First-principles data

PBEsol+D3 gives trigonal Ga5AlN6 [P3m1, no. 156] a calculated band gap of 2.02 eV.

rev-vdW-DF2 gives cubic CaF2 (calcium difluoride) [Fm-3m, no. 225] (+1.2% biaxial strain in the (001) plane) a calculated band gap of 6.85 eV. As measured, unstrained CaF2 (Fm-3m) has a band gap of 11.8 eV (indirect).

r2SCAN gives trigonal CaMg2Bi2 [P-3m1, no. 164] (+1% uniaxial strain along [1-100]) (remark: without LO-TO splitting) a top optical phonon of 240 cm⁻¹.

LDA predicts that monoclinic W3TiSi5 [Cm, no. 8] has a volume of 13.9 Å³ per atom.

r2SCAN predicts that zinc-blende cadmium(II) telluride (+0.75% biaxial strain in the (001) plane) has a volume of 35.4 Å³ per atom. Experimentally, unstrained CdTe (F-43m) has a volume of 34.01 Å³/atom (diffraction).

MACE-MPA-0 (machine-learned potential) predicts that tetragonal Zr3Ti2O10 [I4/mmm, no. 139] (at 1.5 GPa) has a volume of 10.6 Å³ per atom.

PW91 predicts that TiNbAlC [P-6m2] has a density of states within about 0.2 eV of the Fermi level of 0.348 states/eV per atom.

HSE06@PBE predicts that WMoS2Se2 [P-3m1] (+1% uniaxial strain along [1-100], other dimensions held) has a calculated band gap of 0.86 eV. Experimentally, WMoS2Se2 (alloy, P63/mmc) has an optical gap of 1.74 eV (nanostructure, UV-Vis absorbance).

revTPSS gives anatase titanium(IV) oxide a calculated smallest direct gap of 2.494 eV. In experiments on TiO2 (I41/amd), the smallest direct gap is 3.98 eV (anatase, experiment quoted from earlier work).

LDA gives monoclinic Ti2MoGeSi5 [Cm, no. 8] (remark: doubtful: it includes the strain energy of another functional's geometry) an energy of formation of -0.47 eV per atom.

PBE gives rhombohedral LiMnS2 [R-3m, no. 166] (remark: not the ground state) a lattice constant a of 3.529 Å, a lattice constant c of 18.09 Å, a density of 3.217 g/cm³, a mean distance to the nearest neighbour of 2.497 Å, a shortest distance from Mn to its first shell of neighbours of 2.456 Å and a longest distance from Mn to its first shell of neighbours of 2.456 Å.

MACE-MPA-0 (machine-learned potential) predicts that rhombohedral BaCaO2 [R-3m, no. 166] has an energy of formation of -2.14 eV per atom.

PBEsol predicts that trigonal Zn2SSe [P3m1, no. 156] (+3% biaxial strain in the (11-20) plane) has a mean electron mass of 0.12 electron masses.

WC predicts that cubic Mn3AlC [Pm-3m, no. 221] (spins ferromagnetic) has an energy of formation of -0.22 eV per atom.

r2SCAN predicts that rhombohedral Nb3Mo3PtAl [R3, no. 146] (-2% uniaxial strain along [0001]) has a calculated band gap of 0.00 eV.

PBEsol gives tetragonal InGa2AlP4 [P-4m2, no. 115] (+3% uniaxial strain along [001]) a static permittivity of 12.9.

LDA predicts that FeB2 [P6/mmm] has a density of states within about 0.4 eV of the Fermi level of 0.697 states/eV per atom, a spin polarisation near the Fermi level of -28.46 % and a largest spin moment on one atom of 0.509 μB.

GFN1-xTB (tight binding) predicts that WZ indium monophosphide (+0.8% uniaxial strain along [1-100]) has a volume of 26.8 Å³ per atom. When unstrained InP (F-43m) is measured, the volume is 25.27 Å³/atom (diffraction).

PBE gives orthorhombic Te (tellurium) [Pmma, no. 51] (remark: doubtful: it relaxed to a cell whose proportions differ from the given one's by over 8%) a volume of 33.2 Å³ per atom. In the lab, Te (P3121) shows a volume of 33.94 Å³/atom (diffraction).

PBE+D3(BJ) gives a 2D sheet of BiInSe3 (remark: doubtful) an electron affinity of 4.58 eV.

r2SCAN predicts that orthorhombic RbScHf2O6 [Amm2, no. 38] (on the lattice of KScHf2O6) has a mean distance to the nearest neighbour of 2.087 Å and a mean distance from the Rb site to its 20 nearest neighbours of 3.240 Å.

PBEsol predicts that VN [Fm-3m] has a lattice constant a of 4.073 Å, a density of 6.386 g/cm³, a mean distance to the nearest neighbour of 2.036 Å and a shortest distance from V to another atom of 2.036 Å. Experimentally, it has a = 4.14 Å (cF8) and a density of 6.13 g/cm³ (rock-salt (B1), theoretical density from lattice constant).

AM05 gives marcasite-type nickel diantimonide a density of states within about 0.2 eV of the Fermi level of 0.433 states/eV per atom.

PBE predicts that MoSiC2 [P63mc] (-2% biaxial strain in the (0001) plane) has a lowest optical phonon at the zone centre (negative if imaginary) of 77.95 cm⁻¹.